Computed values

We ran r2SCAN meta-GGA on A15 Nb3Pt [Pm-3n] and found that its cell volume per atom is 17.3 Å³ per atom. In the lab, it shows a volume of 16.96 Å³/atom (diffraction).

When Ag2 Yb1 [Imma] is calculated with r2SCAN meta-GGA, the theoretical density is 9.68 g cm⁻³, the energy relative to competing phases is -28 meV atom⁻¹, the energy of cohesion is 2.89 eV atom⁻¹ and the Fermi-level density of states is 0.57 per eV per atom.

When CeCI [C2/m] is calculated with r2SCAN+rVV10, the cell volume per atom is 26.5 Å³ per atom.

We ran r2SCAN meta-GGA on I1 Na1 O6 Ra2 [P63/mmc] and found that its theoretical density is 6.07 g cm⁻³, its energy relative to competing phases is 200 meV atom⁻¹ and its energy of cohesion is 3.98 eV atom⁻¹.

When LaRe2Si2 [I4/mmm] is calculated with r2SCAN meta-GGA, the magnetization M is 0.00 μB per atom.

We ran r2SCAN meta-GGA on Mg1 Nd1 Pt1 [P-62m] and found that its E_form is -0.96 eV atom⁻¹.

When B2 Fe1 Mn2 Mo2 [Pmmn] is calculated with r2SCAN meta-GGA, the E_form is -0.29 eV atom⁻¹.

When Ce1 Cu1 Ni1 [Pnma] is calculated with r2SCAN meta-GGA, the cell volume per atom is 17.1 Å³ per atom.

We ran r2SCAN meta-GGA on Br1 Co2 Y2 [P63/mmc] (remark: the magnetic order is undecided) and found that its magnetization M is 0.56 μB per atom.

When t-sodium tetrathiophosphate is calculated with r2SCAN meta-GGA, the theoretical density is 2.22 g cm⁻³, the energy relative to competing phases is -46 meV atom⁻¹ and the energy of cohesion is 3.36 eV atom⁻¹. As measured, Na3PS4 (cubic, I-43m) has a density of 2.2 g/cm³ (approximate value).

We ran r2SCAN meta-GGA on Ge3 Ru2 Y3 [Cmcm] and found that its cell volume per atom is 20.1 Å³ per atom.

When ferrosoferric oxide [C2/m] is calculated with HSE06 hybrid DFT, the theoretical band gap Eg is 0.32 eV.

We ran HSE06+D3 on Ge1 Hf1 O6 Sr2 [C2/m] and found that its magnetization M is 0.00 μB per atom.

We ran r2SCAN+rVV10 on I1 Mn1 Y1 [P-3m1] and found that its cell volume per atom is 28.3 Å³ per atom.

When Br1 Cs1 I1 [I4/mmm] is calculated with r2SCAN meta-GGA, the cell volume per atom is 50.1 Å³ per atom.

We ran r2SCAN meta-GGA on B6 Ir1 Re1 W1 [Cm] and found that its theoretical density is 12.42 g cm⁻³, its energy relative to competing phases is 72 meV atom⁻¹, its energy of cohesion is 6.92 eV atom⁻¹ and its Fermi-level density of states is 0.34 per eV per atom.